We ran AM05 on ZrMoN2 [R-3m] and found that its DOS within ~0.2 eV of EF is 0.548 states/eV per atom and its mean Fermi speed is 4.811 10⁵ m/s.

We ran DFT-r2SCAN on ZrPtSi2 [Pmma] and found that its mean atomic volume is 16.6 Å3/atom.

When TaSiC2 [P3m1] is calculated with PET-OMAD-S (machine-learned potential), the modulus of rigidity (Hill average) is 87.88 GPa, the Young's modulus (Voigt–Reuss–Hill average) is 231.3 GPa, the elastic stiffness constant C11 is 356.1 GPa, the elastic stiffness constant C12 is 116.3 GPa, the elastic stiffness constant C13 is 135.7 GPa and the elastic stiffness constant C33 is 401.1 GPa.

When Ba2CaHf3O9 [Amm2] (uniaxially strained by +1.2% along [100]) is calculated with PET-OMAD-S (machine-learned potential), the energy relative to the unstrained structure is 1.743 meV/atom and the tension-positive uniaxial stress is 3.287 GPa.

When ZnGe2HfO5 [P3m1] is calculated with rVV10 (remark: without LO-TO splitting), the top zone-centre optical mode is 542 1/cm.

We ran r²SCAN+rVV10 on RuNiGe2 [Pmn21] (remark: doubtful: it includes the strain energy of another functional's geometry) and found that its ΔHf is -0.30 eV/atom.

When InGaNAs [P3m1] (uniaxially strained by +3.6% along [1-100]) is calculated with WC (remark: doubtful: it includes the strain energy of another functional's geometry), the energy relative to the unstrained structure is 2.907 meV/atom.

We ran PBE+D3(BJ) on InAlAsSb [P3m1] and found that its modulus of rigidity (Hill average) is 26.59 GPa, its Young's modulus (Voigt–Reuss–Hill average) is 68.42 GPa, its elastic stiffness constant C11 is 92.51 GPa, its elastic stiffness constant C12 is 38.72 GPa, its elastic stiffness constant C13 is 26.76 GPa and its elastic stiffness constant C33 is 111.8 GPa.

When Zn2STe [P3m1] is calculated with DFT (LDA), the calculated Eg (direct) is 0.401 eV.

When MgZn2O3 [Cm] is calculated with MACE-MPA-0+D3(BJ) (machine-learned potential), the ΔE relative to the Cmc21 ordered structure (56% unlike pairs) is 1.922 meV/atom.

When WSe3 [P-421m] (+1.6% biaxial strain in the (001) plane, other dimensions held) is calculated with DFT-HSE06, the calculated Eg (direct) is 1.118 eV.

When Al2AsBi [R3m] is calculated with DFT-r2SCAN (remark: doubtful: the gap is so narrow that the bands may be crossed or inverted), the calculated Eg (direct) is 0.136 eV.

When chromium(III) nitride [P63/mmc] is calculated with DFT-r2SCAN, the DOS within ~0.2 eV of EF is 0.673 states/eV per atom.

We ran DFT-PBE on Fe2Ta [P63/mmc] (on the lattice of Fe2W) (remark: doubtful) and found that its DOS within ~0.4 eV of EF is 1.222 states/eV per atom, its spin polarization near the Fermi level is 1.53 % and its maximum local spin moment is 0.931 μ_B.

We ran DFT-PBE on cubic perovskite CsHgF3 [Pm-3m] (under biaxial strain of +1% in the (001) plane) and found that its calculated energy band gap is 0.60 eV.

In experiments on unstrained AuCu3 (Pm-3m), the volume is 13.08 Å³/atom (diffraction). We ran DFT-r2SCAN on auricupride (AuCu3) (uniaxially strained by +2% along [001]) and found that its mean atomic volume is 13.1 Å3/atom.

Measurements on WS2 (single layer, P63/mmc) find a hole mass of 0.39 m_e (monolayer, film, 300 K, parabolic fit of ARPES bands). When 3R-tungsten(IV) sulfide [R3m] (under biaxial strain of -2.4% in the (0001) plane) is calculated with MS2, the harmonic average of the effective mass of holes over crystal directions is 0.734 m₀.

When HfVNb2N4 [Pmm2] is calculated with DFT-r2SCAN, the DOS within ~0.2 eV of EF is 0.435 states/eV per atom.

In the lab, YZn (Pm-3m) shows a volume of 22.56 Å³/atom (diffraction). When CsCl-type YZn is calculated with rSCAN, the mean atomic volume is 22.6 Å3/atom.

We ran PBE+D3(BJ) on InGa2Al2As5 [I-4m2] (+3% biaxial strain in the (001) plane) and found that its electron effective mass is 0.04 m₀.

When CdAl [R-3m] is calculated with DFT-PBE (remark: doubtful), the mean Fermi speed is 13.46 10⁵ m/s.

We ran DFT-PBEsol on CaMg2PBi [P3m1] (remark: without LO-TO splitting) and found that its top zone-centre optical mode is 292 1/cm.

We ran PET-OMat-S (machine-learned potential) on TaNbP2 [P-6m2] and found that its ΔHf is -0.54 eV/atom.

We ran MACE-MPA-0 (machine-learned potential) on Ti4In2CN [P-3m1] (uniaxially strained by -3% along [11-20]) and found that its energy relative to the unstrained structure is 9.676 meV/atom and its tension-positive uniaxial stress is -7.040 GPa.

When Mo2SSeTe2 [Cm] (under +6.75% shear between [100] and [010]) is calculated with rVV10, the electron effective mass is 0.75 m₀.

In the lab, CaMnBi2 (P4/nmm) shows an ordered moment of 3.68 μB (single crystal, for Mn, 50 K, single-crystal neutron diffraction). We ran DFT-r2SCAN on CaMnBi2 [P4/nmm] (remark: not the ground state) and found that its DOS within ~0.2 eV of EF is 0.573 states/eV per atom, its spin polarization near the Fermi level is -30.00 % and its maximum local spin moment is 4.032 μ_B.

When CrMoN2 [Pmm2] is calculated with DFT-PBE, the cell length a is 2.731 Å, the lattice parameter b is 2.794 Å, the c lattice constant is 4.811 Å, the volumetric mass density is 7.961 g/cm^3, the nearest-neighbor distance averaged over all atoms is 2.097 Å and the smallest first-neighbour distance of chromium is 2.086 Å.

We ran HSE06@PBE on PbSi5C6 [P3m1] and found that its calculated Eg (direct) is 1.737 eV.

We ran DFT-r2SCAN on HfZrN2 [P4/mmm] and found that its Debye characteristic temperature from elastic data is 573.6 K.

When YNbSe2Te2 [P-6m2] (8 GPa) is calculated with r²SCAN+D3(BJ), the cell length a is 3.720 Å, the c lattice constant is 11.89 Å, the volumetric mass density is 6.933 g/cm^3, the nearest-neighbor distance averaged over all atoms is 2.760 Å, the smallest first-neighbour distance of tellurium is 2.768 Å and the longest Te–X distance (X = first-shell neighbor) is 2.768 Å.

When gamma-trisilicon tetranitride [Fd-3m] ((001)-plane biaxial strain: +1.5%, cell clamped out of plane) is calculated with DFT-r2SCAN (remark: doubtful), the harmonic average of the effective mass of holes over crystal directions is 0.758 m₀.

We ran DFT-PBE on Li4ZrS3O [Cmc21] (uniaxially strained by +0.8% along [100]) and found that its longest O–X distance (X = first-shell neighbor) is 2.129 Å and its average transverse strain is -0.201 %.